Formula	Space group	Case	Functional	Volume [Å³ per atom]	lab value
Ag15 Cd4 O20	R3, rhombohedral	-	DFT-r2SCAN	13.4	-
Bi2 Na3 O6	P2/c, monoclinic	-	DFT-r2SCAN	14.6	-
C3 N6 Y2	C2/m, monoclinic	-	DFT-r2SCAN	16.4	-
Al	Pm, monoclinic	treated as non-magnetic	DFT-r2SCAN	17.9	Al (Fm-3m): volume 16.60 Å³/atom (diffraction)
Nb31Se4S4	C2/m	-	DFT-r2SCAN	18.6	-
Cd1 O2 Sr1	R-3m, rhombohedral	-	DFT-HSE06	14.8	-
O2 Pb1 Sc1	R-3m, rhombohedral	-	DFT-r2SCAN	15.7	-
As3 Ba5 Cu1	P63/mcm, hexagonal	-	r²SCAN+rVV10	33.7	-
B3 P1	Pa-3, cubic	-	DFT-r2SCAN	11.9	-
Ta3NbGeC3S	C2/m	-	DFT-r2SCAN	13.4	-
Sr5Bi2Te2	R-3m	-	r²SCAN+rVV10	39.6	-
Hf1 O4 Pb2	Aea2, orthorhombic	-	DFT-r2SCAN	15.9	-
Ba2 Pd1 Si3	Pmm2, orthorhombic	-	r²SCAN+rVV10	25.4	-
cubic SrZrO3	Pm-3m, cubic	-	r²SCAN+rVV10	14.2	SrZrO3 (Pnma): volume 13.79 Å³/atom (diffraction)
ordered K0.75Na0.25LaO2	Pmm2, orthorhombic	-	DFT-r2SCAN	18.2	-
O4 Se1 Te1	P21, monoclinic	-	r²SCAN+rVV10	14.1	O4 Se1 Te1 (P1): volume 15.14 Å³/atom (diffraction)
Be1 Mg2 O3	C2/c, monoclinic	-	DFT-HSE06	9.8	-
N8 Na3 Zr6	P-3m1, trigonal	-	DFT-r2SCAN	13.8	-
F6 Pd1 Sr1	R-3, rhombohedral	-	DFT-r2SCAN	12.7	-
B3 Bi1 O6	C2, monoclinic	-	r²SCAN+rVV10	10.8	volume 11.13 Å³/atom (diffraction)
Mg1 O2 Sr2 Te1	P4/mmm, tetragonal	-	r²SCAN+rVV10	19.4	-
Hg7 N6 Ti10	R3m, rhombohedral	-	DFT-PBEsol	14.2	-
Ti7Cd2Ga2B8	Pmn21	-	DFT-r2SCAN	12.2	-
Na2Ge2O5	P21/c	-	DFT-r2SCAN	14.1	-
Au1 C2 Ta3	P-3m1, trigonal	-	DFT-PBEsol	13.4	-
F2 Ga6 O10 Sn1	C2/m, monoclinic	-	rev-vdW-DF2	11.6	-
Ge2 Ir1 Ni1	P21/c, monoclinic	-	DFT-r2SCAN	14.6	-
N9 Sc1 Ti9	P-1, triclinic	-	DFT-r2SCAN	10.1	-
Al1 B5 Ti4	Cmcm, orthorhombic	-	DFT (LDA)	9.9	-
Ca7 F48 Ge1 Te8	R3m, rhombohedral	-	r²SCAN0	19.2	-
Hg1 Mg30 Se32 Zn1	Pm-3m, cubic	-	r²SCAN+rVV10	20.3	-
K4PbSnGe2	I-4	-	r²SCAN+rVV10	34.1	-